Simulation summary

Q: What does r2SCAN+rVV10 give for Mg6Ni3CdZn2Sb3Te6 [P3m1]?
A: The net moment is 0.0 μB per atom.

Q: What does r2SCAN+rVV10 give for rhombohedral ordered MgTe$_{0.25}$Se$_{0.75}$ [#160]?
A: The energy of formation is -1.3 eV per atom.

Q: What does r²SCAN give for hexagonal Er$_3$Ni$_7$B$_2$ [#194]?
A: The energy of formation is -0.5 eV per atom.

Q: What does HSE give for tetragonal Ni$_2$Cu$_2$Zn$_3$Sn [#115]?
A: The density is 8.71 g/cm³ and the energy above competing phases is 48 meV/atom.

Q: What does r²SCAN give for hexagonal CaNi$_4$B (0001) [#191] (spin-unpolarized)?
A: The surface energy is 1.9 J/m².

Task: estimate the r2SCAN+rVV10 result for Al7RuNbSi15O42(O2)3 [P1].
Answer: volume 12 Å³ per atom

Task: estimate the a calculation of effective masses (r2SCAN on HSE06's structure, without spin-orbit coupling) result for orthorhombic LiZn$_2$BS$_4$ [#33].
Answer: distance from the electrons' edge to the other spin's 0.00 eV, electrons' distance to the next band at their edge 0.22 eV, holes' least distance to the next band, among the states near their edge 0.07 eV, hole mass in the lightest direction 0.40 mₑ, hole mass in the heaviest direction 1.94 mₑ and distance from the holes' edge to the other spin's 0.00 eV

Task: estimate the r²SCAN result for hexagonal Ca$_3$LaN$_3$ (0001) [#194].
Answer: surface energy 1.0 J/m²

Q: What does r²SCAN give for orthorhombic Ca$_3$La$_2$Ge$_5$ [#63]?
A: The density is 4.92 g/cm³, the energy above competing phases is 39 meV/atom, the cohesive energy is 4.16 eV/atom and the states at Fermi level is 0.38 per eV per atom.

Q: What does r²SCAN give for a neutral Nb vacancy in NbRuB2 [Pnma] (Nb-rich)?
A: The defect formation energy is 3.0 eV.

Task: estimate the r²SCAN result for monoclinic CaNdAlTiO$_6$ [#7].
Answer: volume 11 Å³ per atom

Experiment gives CaSc2O4 (Pnma) a volume of 11.80 Å³/atom (diffraction).
Q: What does r²SCAN give for cubic calcium scandate [#227]?
A: The volume is 13 Å³ per atom.

Q: What does r²SCAN give for orthorhombic Sc$_5$Os$_4$Ga [#65]?
A: The net moment is 0.0 μB per atom.

Task: estimate the r²SCAN result for trigonal In$_5$Zr$_8$N$_{11}$ [#164].
Answer: theoretical band gap 0.0 eV

Task: estimate the r2SCAN+rVV10, against HSE06's band edges result for interstitial H in Cu2CdSnTe2Se2 [Fmm2].
Answer: formation energy of interstitial H⁺ at the valence-band top 1.26 eV

Task: estimate the r²SCAN result for ScAlN2 [P63mc].
Answer: net moment 0.0 μB per atom

Q: What does r2SCAN+U+rVV10 give for orthorhombic Ni$_3$(Se$_2$O$_7$)(SeO$_4$)$_2$ [#63]?
A: The energy of formation is -0.9 eV per atom.

Q: What does r²SCAN give for trigonal KBiTeO$_6$ [#149]?
A: The theoretical least direct gap is 2.23 eV.

Q: What does r2SCAN+rVV10 give for orthorhombic Y$_6$Al$_3$O [#36]?
A: The energy of formation is -0.9 eV per atom.

Task: estimate the r2SCAN+U+rVV10 result for hexagonal CuTcO$_4$ (0001) [#186] (remark: may be polar).
Answer: surface energy 0.3 J/m²

Q: What does r²SCAN give for monoclinic La$_{23}$TcO$_{24}$(O$_2$)$_{12}$ [#6]?
A: The volume is 15 Å³ per atom.

Task: estimate the r²SCAN result for orthorhombic Ba$_2$LaIn$_4$B$_4$N$_4$ [#42].
Answer: energy of formation -1.0 eV per atom

Q: What does GGA-PBEsol give for AlTiCS2 [Cmcm]?
A: The net moment is 0.0 μB per atom.

Q: What does r²SCAN give for Nd2Ge2O7 [Fd-3m] (remark: 4f moments left out)?
A: The net moment is 0.0 μB per atom.